DFT results

| Compound | Space group | System | Theory | Remark | Highest zone-center phonon frequency [cm-1] | experiment |
|---|---|---|---|---|---|---|
| trigonal BeZnSe2 | #156 | under uniaxial strain of -1.5% in the [0001] direction | PBEsol | without LO-TO splitting | 517 | - |
| tetragonal BaAg2S2 | #141 | - | HSE06 | without LO-TO splitting | 332 | - |
| orthorhombic CClN | #59 | - | LDA | without LO-TO splitting | 2238 | highest zone-centre phonon 2210 cm⁻¹ (polycrystal, 78 K, Raman) |
| trigonal LiPd2Ni9 | #164 | - | PBEsol | without LO-TO splitting | 466 | - |